Computed values

formula	space group	case	measured	theory	result
MoAl2	Cmcm	(001) surface, 5.5 Å film	bulk MoAl2 (phase not stated): band gap = 0 eV (metallic, no gap)	DFT (PBEsol)	theoretical band gap Eg 0.00 eV
(100)-oriented Ca₄BiTe₂Br surface	I4/mmm	6.3 Å film	-	PET-OMAD-S (machine-learned potential)	surface energy γ 0.29 J m-2
ordered MoS₁.₂₅Se₀.₇₅	P3m1	V_Se⁰ defect (site 3 of 3), 36-atom cell, from the pure elements	-	rev-vdW-DF2	formation enthalpy 2.64 eV
(101̄1)-oriented MgBe₂N₂ surface	P3̄m1	9.1 Å film	-	hybrid DFT (HSE06)	theoretical smallest direct gap 3.719 eV
wurtzite-stannite Cu₂CdGeS₄	Pmn2₁	-	a = 7.692, b = 6.555, c = 6.299 Å (diffraction, on the paper's own axes)	hybrid DFT (HSE06)	unit-cell parameter a 7.739 angstrom; cell parameter along the b axis 6.589 angstrom; lattice parameter c 6.322 angstrom
InAl₄As₄Sb	Cm	-	-	DFT (r2SCAN)	directionally averaged hole effective mass (harmonic mean) 0.265 m0
(100)-oriented ordered Hg₀.₄Zn₀.₆Se surface	Imm2	6.2 Å film	-	SevenNet-0 (machine-learned potential)	surface energy γ 0.24 J m-2
La₂Au₄CuGa₃	P4̄m2	Ni_Au defect (site 2 of 3), 1 in 16	-	DFT (PBEsol)	ΔE_sub 0.48 eV
Sn₂OF₅	C2/m	Ge_Sn defect (site 1 of 3), 25% Ge	-	HISS	theoretical largest Eg near the Fermi energy 4.411 eV; theoretical electronic gap between occupied and empty levels 4.411 eV
(100)-oriented VPd₇ surface	I4/mmm	3.9 Å film	-	r2SCAN+rVV10	theoretical band gap Eg 0.00 eV
ordered In₀.₅Ga₀.₅Te	P3̄m1	2D form, 2 layers	-	HSE06+D3	average nearest-neighbor distance 2.690 angstrom; height difference Δz between the highest and lowest atoms 14.13 angstrom; mean interlayer distance 8.969 angstrom
Hf6ZnSn2	-	(10-10) film, about 13 Å thick (on the ordered crystal's own axes), with In for the outermost Sn	-	HSEsol	vacuum work function 4.05 eV